Simulation summary

When Cs<sub>2</sub>Ga<sub>2</sub>As<sub>2</sub>O (space group C2/m) is calculated with r2SCAN+rVV10, the average volume per atom is 26 Å³ per atom.
When 2H-ScCuO<sub>2</sub> (space group P6<sub>3</sub>/mmc) (+2% [0001] uniaxial strain) is calculated with PET-OMat-S+D3(BJ) (machine-learned potential), the average volume per atom is 13 Å³ per atom. As measured, unstrained ScCuO2 (P63/mmc) has a volume of 12.78 Å³/atom (200 K, diffraction).
When SnPtS<sub>4</sub> (space group Imma) is calculated with r²SCAN, the enthalpy of formation is -0.5 eV/atom.
We ran PET-MAD-S 1.6 (machine-learned potential) on CuGeAsS (space group R3m) and found that its C<sub>44</sub> is 29.03 GPa, its Poisson's ratio (Hill) is 0.286, its polycrystalline longitudinal elastic wave velocity v<sub>l</sub> is 4.799 km/s, its polycrystalline shear wave velocity is 2.629 km/s and its Debye temperature from elastic constants is 320.3 K.
When La<sub>2</sub>BiO<sub>2</sub> (space group I4/mmm) ((001) biaxial strain, ε = +1.6%) is calculated with SevenNet-l3i5 (machine-learned potential), the ΔE vs. the undeformed cell is 3.864 meV atom⁻¹ and the ⟨σ<sub>∥</sub>⟩ (tension positive) is 1.622 GPa.
When Sn2GeSi (space group Pmm2) (+1.5% biaxial strain in the (001) plane, other dimensions held) is calculated with AM05, the density of states within about 0.2 eV of the Fermi energy is 0.072 states/eV per atom, the ΔE vs. the undeformed cell is 4.682 meV atom⁻¹ and the ⟨σ<sub>∥</sub>⟩ (tension positive) is 1.732 GPa.
When In<sub>2</sub>Al<sub>3</sub>PAs<sub>4</sub> (space group I-4m2) (2 GPa) is calculated with GGA-PBEsol (remark: without LO-TO splitting), the top zone-centre optical mode is 412 1/cm.
We ran PET-OMat-S (machine-learned potential) on cubic perovskite BaFeO<sub>3</sub> (under biaxial strain of +2.4% in the (111) plane, other dimensions fixed) (remark: without LO-TO splitting) and found that its top zone-centre optical mode is 396 1/cm.